DFT results

| formula | space group | system | experiment | functional | result |
|---|---|---|---|---|---|
| YHCl2 | P6_3/mmc, no. 194 | on the lattice of LaHCl2 | - | rVV10 | mean nearest-neighbor separation 2.620 Å; average Y-site bond length (3 nearest neighbors) 2.349 Å |
| Ag2AuTlTiSe4 | P-42m, no. 111 | on the lattice of Ag2AuTlTiS4 | - | HSE06 | mean nearest-neighbor separation 2.525 Å; average Se-site bond length (4 nearest neighbors) 2.546 Å |
| Y4FeRuNi2 | I4/mmm, no. 139 | -2.25% biaxial strain in the (110) plane, other dimensions held | - | r2SCAN | mean nearest-neighbor separation 2.866 Å; shortest bond length from Fe to its first coordination sphere 2.867 Å; longest Fe–X distance (X = first-shell neighbor) 2.867 Å |
| Sr3PbO4 | Amm2, no. 38 | +4.5% biaxial strain in the (100) plane, other dimensions held | - | r2SCAN | mean nearest-neighbor separation 2.466 Å; shortest bond length from Pb to its first coordination sphere 2.275 Å; longest Pb–X distance (X = first-shell neighbor) 3.164 Å |
| Li2GaBSe4 | I-4, no. 82 | on the lattice of Li2GaBS4 | - | r2SCAN | mean nearest-neighbor separation 2.140 Å; mean distance between the Se site and its first-shell neighbors 2.014 Å |
| BiSbSTe2 | Cm, no. 8 | +2% uniaxial strain along [010], other dimensions held | - | r2SCAN+D3(BJ) | mean nearest-neighbor separation 2.896 Å; shortest bond length from Te to its first coordination sphere 2.917 Å; longest Te–X distance (X = first-shell neighbor) 3.194 Å |
| AuCuSc2Te4 | I-42m | on the lattice of AuCuIn2Te4 | - | r2SCAN | mean nearest-neighbor separation 2.673 Å; average Sc-site bond length (4 nearest neighbors) 2.805 Å |
| 9R-barium ruthenium trioxide | - | +1.6% uniaxial strain along [0001], other dimensions held | - | r2SCAN | mean nearest-neighbor separation 2.172 Å; shortest bond length from Ru to its first coordination sphere 1.991 Å; longest Ru–X distance (X = first-shell neighbor) 2.007 Å |
| W3Se2Te4 | P-6m2, no. 187 | -2.4% uniaxial strain along [0001], other dimensions held | - | r2SCAN+rVV10 | mean nearest-neighbor separation 2.658 Å; shortest bond length from Te to its first coordination sphere 2.705 Å; longest Te–X distance (X = first-shell neighbor) 2.706 Å |
| ordered HgSe0.6Te0.4 | R3m, no. 160 | on the lattice of Cd5Se3Te2 | - | r2SCAN | mean nearest-neighbor separation 2.692 Å; average Hg-site bond length (4 nearest neighbors) 2.732 Å |
| Lu2C3N6 | C2/m, no. 12 | on the lattice of Y2C3N6 | - | r2SCAN | mean nearest-neighbor separation 1.426 Å; average Lu-site bond length (7 nearest neighbors) 2.427 Å |
| In2PBi | R3m, no. 160 | on the lattice of In2PSb | - | r2SCAN | mean nearest-neighbor separation 2.644 Å; average Bi-site bond length (4 nearest neighbors) 2.811 Å |
| Ba2N2I | C2/c, no. 15 | on the lattice of Ba2N2Br | - | r2SCAN | mean nearest-neighbor separation 2.221 Å; average I-site bond length (6 nearest neighbors) 3.483 Å |
| MgCu5 | Cmmm, no. 65 | on the lattice of MgNi5 | - | r2SCAN | mean nearest-neighbor separation 2.478 Å; average Cu-site bond length (12 nearest neighbors) 2.517 Å |
| BiMoN3 | Cmcm, no. 63 | on the lattice of YMoN3 | - | HSE06 | mean nearest-neighbor separation 1.905 Å; average Bi-site bond length (7 nearest neighbors) 2.459 Å |
| ScSi | Pnma | on the lattice of TiSi | - | r2SCAN | mean nearest-neighbor separation 2.456 Å; average Sc-site bond length (7 nearest neighbors) 2.623 Å |
| ZrTiSnS6 | P3m1, no. 156 | +2% uniaxial strain along [11-20], other dimensions held | - | r2SCAN+D3(BJ) | mean nearest-neighbor separation 2.515 Å; shortest bond length from Zr to its first coordination sphere 2.544 Å; longest Zr–X distance (X = first-shell neighbor) 2.558 Å |
| MgNiO2 | Pmmm | -4.5% uniaxial strain along [001], other dimensions held | - | HSE06 | mean nearest-neighbor separation 1.994 Å; shortest bond length from Mg to its first coordination sphere 1.994 Å; longest Mg–X distance (X = first-shell neighbor) 2.092 Å |
| SrCu2O2 | I4_1/amd, no. 141 | - | a = 5.48, c = 9.82 Å | PBEsol | mean nearest-neighbor separation 1.953 Å; cell parameter a 5.419 Å; avg. distance from Sr to its 6 NNs 2.617 Å |
| BaCo2Sb2 | I4/mmm, no. 139 | on the lattice of BaRh2Sb2 | - | PBEsol | mean nearest-neighbor separation 2.716 Å; average Co-site bond length (4 nearest neighbors) 2.490 Å |
| Zr6PdSb | Pm-3, no. 200 | on the lattice of Ti6PdSb | - | r2SCAN | mean nearest-neighbor separation 2.569 Å; average Zr-site bond length (14 nearest neighbors) 2.976 Å |
| LaPtI | P-3m1 | +2.25% biaxial strain in the (0001) plane, other dimensions held | - | HSE06+D3 | mean nearest-neighbor separation 3.016 Å; shortest bond length from Pt to its first coordination sphere 2.702 Å; longest Pt–X distance (X = first-shell neighbor) 3.008 Å |
| MgZnS2 | R3m | -4.5% biaxial strain in the (0001) plane, other dimensions held | - | r2SCAN | mean nearest-neighbor separation 2.298 Å; shortest bond length from Mg to its first coordination sphere 2.342 Å; longest Mg–X distance (X = first-shell neighbor) 2.386 Å |
| ordered Rb0.5K1.5S | P-4m2, no. 115 | on the lattice of CsK3S2 | - | HSE06 | mean nearest-neighbor separation 3.300 Å; average Rb-site bond length (4 nearest neighbors) 3.337 Å |